{"formula": "pretulite (ScPO4)", "xc": "GGA-PBEsol", "atomic volume [A^3/atom]": 10.5, "expt.": "volume = 10.43 Å³/atom (diffraction)"}
{"formula": "CrBiMoSb3", "sg": "Pm", "case": "+2.4% [100] uniaxial strain", "xc": "GGA-PBEsol", "atomic volume [A^3/atom]": 23.5}
{"formula": "Pb3ZrTi2O9", "sg": "Pmm2", "case": "(001) biaxial strain, ε = -0.5%", "xc": "GGA-PBEsol", "atomic volume [A^3/atom]": 13.3}
{"formula": "In4GaSb3P2", "sg": "Imm2", "xc": "GGA-PBEsol", "atomic volume [A^3/atom]": 29.2}
{"formula": "NbMoN2", "sg": "P63/mmc", "case": "(0001) biaxial strain, ε = +1.5%", "xc": "PET-OMAD-S (machine-learned potential)", "atomic volume [A^3/atom]": 10.4}
{"formula": "LiLu4Mn3Sn4", "sg": "Cm", "xc": "GGA-PBE", "atomic volume [A^3/atom]": 21.3}
{"formula": "HfZrTi2O8", "sg": "C222", "case": "-3% uniaxial strain along [010]", "xc": "PET-MAD-S 1.6 (machine-learned potential)", "atomic volume [A^3/atom]": 12.6}
{"formula": "rock-salt NaCl", "sg": "Fm-3m", "xc": "SevenNet-l3i5 (machine-learned potential)", "atomic volume [A^3/atom]": 23.0, "expt.": "volume = 22.43 Å³/atom (diffraction)"}
{"formula": "In3AlN4", "sg": "Pm", "xc": "GGA-PBEsol", "atomic volume [A^3/atom]": 14.1}
{"formula": "Fe2CoAl", "sg": "P4/mmm", "xc": "MACE-MPA-0 (machine-learned potential)", "remark": "doubtful: it relaxed to a cell whose proportions differ from the given one's by over 8%", "atomic volume [A^3/atom]": 11.9}
{"formula": "Ge4S2SeTe", "sg": "Pmmm", "xc": "r²SCAN", "atomic volume [A^3/atom]": 22.1}
{"formula": "In7GaP4As4", "sg": "Pmm2", "case": "+1.6% biaxial strain in the (001) plane", "xc": "PET-MAD-S 1.6 (machine-learned potential)", "atomic volume [A^3/atom]": 26.7}